Compound  Symmetry  System  Theory  Remark  Result  expt.
HfIrCu  Cmcm  -  r2SCAN  -  cell parameter a 4.191 Å; unit-cell edge length b 9.095 Å; cell length c 5.057 Å; theoretical density 14.96 g/cc; average nearest-neighbor distance 2.614 Å; shortest Hf nearest-neighbour distance 2.705 Å  -
tetragonal Sr2As  No. 139  -  r2SCAN  -  cell parameter a 4.834 Å; cell length c 16.87 Å; theoretical density 4.214 g/cc; average nearest-neighbor distance 3.186 Å; average Sr nearest-neighbor distance 3.216 Å  -
trigonal TaW2N3  No. 157  -  r2SCAN  -  cell parameter a 5.232 Å; cell length c 6.148 Å; theoretical density 13.46 g/cc; average nearest-neighbor distance 1.970 Å  -
tetragonal ordered AlP0.5Sb0.5  No. 122  -  HSE06  -  cell parameter a 5.822 Å; cell length c 11.55 Å; theoretical density 3.505 g/cc; average nearest-neighbor distance 2.458 Å; mean bond length at the Al site for 4-fold coordination 2.521 Å  -
γ-TaNO  -  -4.5% axial strain in the [001] direction  r2SCAN  -  cell parameter a 13.11 Å; unit-cell edge length b 3.884 Å; cell length c 6.420 Å; theoretical density 8.843 g/cc; average nearest-neighbor distance 1.936 Å; shortest Ta nearest-neighbour distance 1.878 Å  TaNO (C2/m): a = 12.931, b = 3.874, c = 6.698 Å (powder X-ray diffraction, on the paper's own axes)
Ca2CuN2  I4/mmm  -  r2SCAN  -  cell parameter a 3.531 Å; cell length c 12.28 Å; theoretical density 3.724 g/cc; average nearest-neighbor distance 2.047 Å  -
tetragonal LaOsSi3  No. 107  -  r2SCAN  -  cell parameter a 4.283 Å; cell length c 10.01 Å; theoretical density 7.479 g/cc; average nearest-neighbor distance 2.522 Å  -
trigonal SnSi2Ge3  No. 156  -0.5% isotropic strain within the (0001) plane  PBEsol  -  cell parameter a 4.028 Å; cell length c 9.995 Å; theoretical density 4.643 g/cc; average nearest-neighbor distance 2.445 Å; shortest Si nearest-neighbour distance 2.407 Å; distance from Si to its farthest first-shell neighbor 2.594 Å  -
orthorhombic Ca2Mg2Au4AlGa  No. 21  -  r2SCAN  -  cell parameter a 5.923 Å; unit-cell edge length b 12.05 Å; cell length c 5.921 Å; theoretical density 7.961 g/cc; average nearest-neighbor distance 2.756 Å; shortest Al nearest-neighbour distance 2.616 Å  -
orthorhombic La2Co4Sb3As  No. 38  -  r2SCAN  -  cell parameter a 6.100 Å; unit-cell edge length b 6.094 Å; cell length c 10.58 Å; theoretical density 8.054 g/cc; average nearest-neighbor distance 2.574 Å  -
tetragonal BaGaAlSe4  No. 125  -0.75% isotropic strain within the (001) plane  HSE06  -  cell parameter a 8.059 Å; cell length c 6.256 Å; theoretical density 4.495 g/cc; average nearest-neighbor distance 2.545 Å; shortest Al nearest-neighbour distance 2.399 Å; distance from Al to its farthest first-shell neighbor 2.399 Å  -
body-centered tetragonal ZnO  -  -  r2SCAN  -  cell parameter a 5.528 Å; cell length c 3.252 Å; theoretical density 5.439 g/cc; average nearest-neighbor distance 1.943 Å; shortest Zn nearest-neighbour distance 1.943 Å; distance from Zn to its farthest first-shell neighbor 2.012 Å  ZnO (zincite, P63mc): density 5.606 g/cm³
tetragonal B2PAs  No. 122  -  r2SCAN  -  cell parameter a 4.659 Å; cell length c 9.302 Å; theoretical density 4.196 g/cc; average nearest-neighbor distance 1.992 Å  -
orthorhombic InAlPSb  No. 25  at p = 1 GPa  r2SCAN  -  cell parameter a 4.190 Å; unit-cell edge length b 4.264 Å; cell length c 6.008 Å; theoretical density 4.557 g/cc; average nearest-neighbor distance 2.516 Å; shortest Al nearest-neighbour distance 2.429 Å  -
tetragonal ordered AlP0.75As0.25  No. 115  -1% isotropic strain within the (001) plane  r2SCAN  -  cell parameter a 3.866 Å; cell length c 11.15 Å; theoretical density 2.748 g/cc; average nearest-neighbor distance 2.376 Å; shortest P nearest-neighbour distance 2.369 Å; distance from P to its farthest first-shell neighbor 2.370 Å  -
inverse Heusler Mn2RuSn  F-43m  -1% biaxial strain in the (111) plane  r2SCAN  -  cell parameter a 6.281 Å; theoretical density 8.836 g/cc; average nearest-neighbor distance 2.708 Å; shortest Sn nearest-neighbour distance 2.713 Å; distance from Sn to its farthest first-shell neighbor 2.740 Å; out-of-plane strain normal to (111) 0.611 %  -
Mg3Zn2S3Se2  R3m  at 1 GPa  r2SCAN  -  cell parameter a 3.988 Å; cell length c 48.77 Å; theoretical density 3.394 g/cc; average nearest-neighbor distance 2.394 Å; shortest Zn nearest-neighbour distance 2.326 Å; distance from Zn to its farthest first-shell neighbor 2.450 Å  -
LaAgGa2Al  I-4m2  -  PBEsol  -  cell parameter a 4.251 Å; cell length c 11.00 Å; theoretical density 6.903 g/cc; average nearest-neighbor distance 2.681 Å  -
rhombohedral GeAs2Te4  No. 166  -  r2SCAN+rVV10  -  cell parameter a 4.085 Å; cell length c 40.28 Å; theoretical density 6.271 g/cc; average nearest-neighbor distance 2.872 Å; shortest As nearest-neighbour distance 2.828 Å; distance from As to its farthest first-shell neighbor 2.999 Å  a = 4.083, c = 40.38 Å (trigonal), density 6.26 g/cm³ (trigonal, X-ray density)
trigonal CaMg7O8  No. 156  -  PBEsol  doubtful  cell parameter a 6.755 Å; cell length c 5.031 Å  -
TlSe-type InGaTe2  I4/mcm  -  r2SCAN  -  cell parameter a 8.540 Å; cell length c 6.785 Å; theoretical density 5.903 g/cc; average nearest-neighbor distance 2.837 Å; shortest In nearest-neighbour distance 3.393 Å; distance from In to its farthest first-shell neighbor 3.599 Å  -
Ga2TeS  P63mc  at 4 GPa  HSE06+D3  -  cell parameter a 3.753 Å; cell length c 15.42 Å; theoretical density 5.281 g/cc; average nearest-neighbor distance 2.429 Å; shortest S nearest-neighbour distance 2.374 Å; distance from S to its farthest first-shell neighbor 2.374 Å  -
orthorhombic TiO2  No. 33  -1% axial strain in the [010] direction  PBEsol  -  cell parameter a 5.918 Å; unit-cell edge length b 8.250 Å; cell length c 5.918 Å; theoretical density 1.836 g/cc; average nearest-neighbor distance 1.804 Å; shortest O nearest-neighbour distance 1.803 Å  unstrained TiO2 (phase not stated): density 4170 kg/m³ (rhombic form)
monoclinic InAl2NAs2  No. 8  -  r2SCAN  -  cell parameter a 12.69 Å; unit-cell edge length b 3.744 Å; cell length c 5.322 Å; theoretical density 4.761 g/cc; average nearest-neighbor distance 2.155 Å; lattice parameter β (conventional cell) 113.4 degrees  -